BiFeO3 in R3c, -1.5% biaxial strain in the (0001) plane; PET-OMat-S (machine-learned potential) (remark: not the ground state); E(ε) − E(0): 5.331 meV atom⁻¹; ⟨σ∥⟩ (tension positive): -4.472 GPa
InGaAl₂N₄ in I-42m, #121; PET-OMat-S (machine-learned potential); energy relative to the I-4 ordering: 9.316 meV atom⁻¹
delafossite ScAgO₂ in R-3m, #166; MS2; reciprocal of the direction-averaged inverse hole effective mass: 0.645 m_e
ReTe2, sheet; r2SCAN; work function Φ: 4.03 eV
In₂AlP₂As in I-4m2, #119; PBEsol; bulk modulus B: 69 GPa
Ge2C in Fd-3m; PET-OMAD-S (machine-learned potential); bulk modulus B: 57 GPa
fergusonite LuTaO₄ in C2/c, #15; PBEsol (remark: doubtful); average volume per atom: 11.7 A^3/atom; vs observed: LuTaO4 (P2/c): volume = 11.92 Å³/atom (diffraction)
W₆AlSi in Pm-3, #200; PBE; average volume per atom: 15.4 A^3/atom
Cd₄Zn₂S₃Se₃ in P3m1, #156, +0.75% (0001) biaxial strain; Stillinger-Weber (force field); average volume per atom: 24.8 A^3/atom
HfZrTa₃NbC₆ in Cm, #8, +1.5% [001] uniaxial strain; SevenNet-0 (machine-learned potential); average volume per atom: 11.8 A^3/atom
Mo6FeCo6 in R-3m; PBE; magnetic moment: 0.00 μB per atom
CoPdNiSi₆ in P3m1, #156; MACE-MPA-0 (machine-learned potential); lowest optical phonon frequency at Γ (imaginary shown as negative): 50.75 cm⁻¹
In2YAlN4 in Pm; PBE; average volume per atom: 15.0 A^3/atom
AlW₃ in R-3m, #166; EAM (force field); average volume per atom: 17.7 A^3/atom
TaTiS2Se2 in C2/m, +1.5% biaxial strain in the (100) plane; PBE+D3(BJ); lattice parameter a: 13.09 Å; lattice parameter b: 3.451 Å; c: 5.984 Å; mass density: 6.192 g/cm3; nearest-neighbor distance averaged over all atoms: 2.488 Å; smallest first-neighbour distance of tantalum: 2.472 Å
MgZnSe₂ in Cm, #8; MACE-MPA-0 (machine-learned potential); average volume per atom: 25.5 A^3/atom
Ba₂RuTiO₆ in P4/mmm, #123; PBEsol (remark: doubtful); degree of spin polarisation around EF: 8.71 %; maximum local spin moment: 0.145 μB
Au₃Ag₂In₂Sn₂ in Imm2, #44, -2.25% (100) biaxial strain; PBE; average volume per atom: 23.4 A^3/atom
CSi6 in R3m; PBE; average volume per atom: 17.5 A^3/atom
Zn₂CrGe₂ in Imm2, #44; PBEsol; magnetic moment: 0.36 μB per atom
TiWN in P3m1, #156, -1.5% [0001] uniaxial strain; PBE; DOS near EF (about ±0.2 eV): 0.404 states/eV per atom; average electron speed at the Fermi level: 5.276 10⁵ m/s; E(ε) − E(0): 2.966 meV atom⁻¹; applied uniaxial stress (σ > 0 for tension): -5.148 GPa
Y2O3 in P6/mmm, started as P-62m; PBEsol; lowest optical phonon frequency at Γ (imaginary shown as negative): 134.7 cm⁻¹; relative permittivity εr (electronic contribution, averaged over directions): 3.533; directionally averaged long-wavelength refractive index: 1.879; refractive index difference ne − no: 0.271; vs observed: Y2O3 (Ia-3): electronic permittivity = 3.7 (from n squared); Y2O3 (bixbyite, Ia-3): refractive index = 1.91 (at 589 nm)
Ta₃VN₄O₄ in Cm, #8, lattice parameters set to Ta₃NbN₄O₄ values; r2SCAN (remark: doubtful); reciprocal of the direction-averaged inverse hole effective mass: 1.641 m_e
Ta2O5 in Cmmm, -0.5% biaxial strain in the (010) plane; LDA; reciprocal of the direction-averaged inverse hole effective mass: 2.071 m_e; E(ε) − E(0): 1.314 meV atom⁻¹; ⟨σ∥⟩ (tension positive): -2.781 GPa